Crystal	Space group	Case	Theory	Remark	Result	expt.
tin platinum sulfide (SnPtS4)	P2/m	-	LDA	doubtful: it includes the strain energy of another functional's geometry	E_mix (ref. SnS2 and PtS2, both P-3m1) -21.30 meV/atom	-
intermetallic TaNbCr3Co	P2/m	-	BEEF-vdW	-	net magnetization 0.3 μB per atom	-
intermetallic Sc2NiIn	P4/mmm	neutral point defect C_{i}, 32-atom cell	LDA	-	density of states within about 0.4 eV of the Fermi energy 0.626 states/eV per atom	-
B4As3P	P-43m	-	HSE06	-	formation energy -0.2 eV/atom	-
titanium vanadium oxide (TiVO4)	C222_1	(110) surface plane, 13.8 Å film	WC	doubtful: it includes the strain energy of another functional's geometry	surface formation energy 0.8 J/m^2	-
orthorhombic NiGe	Pnma	-	MACE-MPA-0 (machine-learned potential)	-	cell volume per atom 14 A^3/atom	volume = 13.40 Å³/atom (diffraction)
MgBrAt	C2/m	two-dimensional structure, 2 layers	HSE06+D3	-	cleavage energy 0.1 J/m^2	-
intermetallic Ni4Au3	I4/mmm	-	PBEsol	-	C13 183.1 GPa; C33 195.4 GPa; C44 78.36 GPa; max. atomic spin moment ms 0.533 μ_B; Hill-averaged Poisson ratio 0.389; polycrystalline longitudinal sound velocity 4.168 km/s	-
rutile GeO2	P4_2/mnm	substitutional vanadium on the germanium site, 1 in 8	PBEsol	-	calculated energy separation between the highest filled and lowest empty states 0.548 eV	-
intermetallic MoMnFeAl	P4mm	point defect Ti_{Mn}, 1 in 8	HSE06	-	substitutional energy -0.2 eV	-
Co4V4SiGe3	P-43m	-	SCAN	doubtful: it includes the strain energy of another functional's geometry	formation energy -0.5 eV/atom	-
zirconium iron silicide (Zr2FeSi2)	C2/m	-	SG4	-	calculated Eg 0.0 eV	-
Heusler Co2TiSi	-	(110) surface plane, 4.0 Å film	vdW-DF2	-	WF 4.4 eV	-
Mo2Ga2C	P63/mmc	Si substituting for Mo, 1 in 16	PBEsol	-	density of states within about 0.4 eV of the Fermi energy 0.439 states/eV per atom	-
calcium silver tantalum sulfide (CaAgTaS4)	Cmcm	point defect Sb_{Ca}, 1 in 4	PBEsol	doubtful	substitutional energy 4.8 eV	-
β1-Cu3Al	Fm-3m	Bi substituting for Al, 25% Bi	PBEsol	doubtful	density of states within about 0.4 eV of the Fermi energy 0.311 states/eV per atom	-
intermetallic MoCrPt14	P4/mmm	neutral point defect Cr_{Pt} (site 1 of 5), 32-atom cell, from the pure elements	PBEsol	-	formation energy -0.7 eV	-
intermetallic RuCuAl3	I4mm	(110) surface plane, 4.4 Å film	MVS	-	WF 4.6 eV	-
lanthanum zirconium silicide (LaZr15Si8)	Imm2	-	HSE06	-	density of states within about 0.4 eV of the Fermi energy 0.465 states/eV per atom	-
Sn2Si4C3Ge3	P1	neutral point defect Si_{Sn} (next to 1 C), 24-atom cell	r2SCAN	-	density of states within about 0.4 eV of the Fermi energy 0.138 states/eV per atom	-
intermetallic LaPd2Sn2	C2/m	(110) surface plane, 13.0 Å film	r2SCAN+SOC	doubtful: it includes the strain energy of another functional's geometry	surface formation energy 1.1 J/m^2	-
intermetallic La7In	Fm-3m	point defect Ga_{In}, 1 in 4	r2SCAN+SOC	-	density of states within about 0.4 eV of the Fermi energy 1.359 states/eV per atom	-
HgZnCd4Se5Te	Cm	-	PBEsol	-	E_mix (ref. Cd4Zn2Se5Te and Cd4Hg2Se5Te, both Cm) 4.640 meV/atom	-
intermetallic AuAg5In2	Pbam	point defect Cu_{Ag} (site 3 of 3), 1 in 20	r2SCAN	-	substitutional energy 0.3 eV	-